According to MACE-MPA-0+D3(BJ) (machine-learned potential), magnesium oxide has a mean atomic volume of 9.3 Å³/atom. Experiment gives it a volume of 9.28 Å³/atom (77 K, diffraction).